Simulation summary

## Ni2VGa (Fm-3m, No. 225)
RPBE results
cell volume per atom: 12.5 Å³ per atom
experimental value: volume = 12.23 Å³/atom (diffraction)

## Mg2Pb (Fm-3m), on the r2SCAN structure
QSGW with the vertex results
calculated smallest direct gap: 0.66 eV

## Tm2ZnS4 (Pnma, No. 62)
B3LYP results
E_f: -2.00 eV/atom

## LiCa3OsO6 (R-3c, No. 167)
optB88-vdW results
remark: in its own antiferromagnetic order
magnetization M: 0.00 Bohr magnetons per atom

## stannite CZGeSe
optB88-vdW results
cell volume per atom: 22.6 Å³ per atom
experimental value: volume = 21.73 Å³/atom (diffraction)

## L12 ScPt3
revPBE results
cell volume per atom: 16.3 Å³ per atom
experimental value: volume = 15.50 Å³/atom (diffraction)

## h-yttrium manganate (P63cm, No. 185)
B3LYP results
lattice constant a: 6.179 Å
length of lattice vector c: 11.469 Å
experimental value: a = 6.148, c = 11.44 Å (hexagonal)

## Heusler Pd2TiSn (Fm-3m)
DFT (PBEsol) results
E_f: -0.64 eV/atom

## bismuth tellurium chloride (P63mc, No. 186)
PBE0 results
calculated E_gap: 2.66 eV
experimental value: band gap = 0.7 eV (polar hexagonal layered, optical spectroscopy)

## γ-tungstia
r2SCAN meta-GGA results
E_f: -2.29 eV/atom
experimental value: formation enthalpy = -842.9 kJ/mol

## KEuPSe4 (P21/m, No. 11)
BEEF-vdW results
lattice constant a: 7.043 Å
b-axis length: 7.084 Å
length of lattice vector c: 9.220 Å
unit-cell angle β: 107.11 degrees
experimental value: a = 6.847, b = 6.952, c = 9.044 Å (crystal structure refinement, on the paper's own axes)

## BaHgSe2 (Pmc21)
DFT-LDA results
lattice constant a: 4.309 Å
b-axis length: 14.551 Å
length of lattice vector c: 7.428 Å
experimental value: a = 4.358, b = 14.881, c = 7.59 Å (153 K, diffraction, on the paper's own axes)

## hcp lutecium
DFT (PBE) results
μ_spin(Lu): 0.00 μ_B

## calcite-type zinc(II) carbonate
RPBE results
lattice constant a: 4.760 Å
length of lattice vector c: 15.631 Å
experimental value: a = 4.652, c = 15.025 Å (calcite type)

## phenacite-type lithium orthomolybdate
vdW-DF2 results
lattice constant a: 14.543 Å
length of lattice vector c: 9.702 Å
experimental value: a = 14.338, c = 9.588 Å

## B1 rubidium hydride
HSEsol results
calculated E_gap: 3.73 eV
experimental value: optical gap = 4.91 eV (at an unstated temperature, by optical transmission)

## KY(TeO3)2 (Pnma)
HSE06 hybrid DFT results
lattice constant a: 13.744 Å
b-axis length: 5.994 Å
length of lattice vector c: 8.839 Å
experimental value: a = 13.563, b = 5.991, c = 8.56 Å (298 K, diffraction, on the paper's own axes)

## aragonite calcium carbonate (Pnma, No. 62)
r2SCAN meta-GGA results
E_f: -2.43 eV/atom
experimental value: formation enthalpy = -1207 kJ/mol (orthorhombic)

## antifluorite dimagnesium silicide
vdW-DF3-opt2 results
longitudinal sound velocity: 7.62 km s⁻¹
transverse acoustic velocity: 4.79 km s⁻¹
Debye temperature: 568 K
experimental value: Debye temperature = 578 K (from elastic constants, from measured elastic constants)

## half-Heusler TiCoSn
r2SCAN meta-GGA results
μ_spin(Ti): 0.00 μ_B
μ_spin(Co): 1.03 μ_B

## hP12-tungsten diboride
optB86b-vdW results
lattice constant a: 3.012 Å
length of lattice vector c: 14.045 Å
experimental value: a = 2.983, c = 13.879 Å (diffraction)

## bcc elemental iron (Im-3m, No. 229)
AM05 results
orientation-averaged shear modulus G: 106 GPa
Young's modulus (isotropic average): 275 GPa
orientation-averaged Poisson's ratio: 0.297
elastic constant C11: 326 GPa
elastic constant C12: 174 GPa
elastic constant C13: 174 GPa
experimental value: shear modulus = 81 GPa (298 K), Young's modulus = 197 GPa (bcc), Poisson's ratio = 0.28 (welded), C11 = 234 GPa (single crystal, 300 K), C12 = 140 GPa (α, 298 K)

## CeOs4P12 (Im-3, No. 204)
revTPSS results
orientation-averaged shear modulus G: 123 GPa
Young's modulus (isotropic average): 303 GPa
orientation-averaged Poisson's ratio: 0.232
elastic constant C11: 360 GPa
elastic constant C12: 102 GPa
elastic constant C13: 102 GPa

## Ti4Ni2O (Fd-3m)
r2SCAN meta-GGA results
cell volume per atom: 12.8 Å³ per atom
experimental value: volume = 12.98 Å³/atom (diffraction)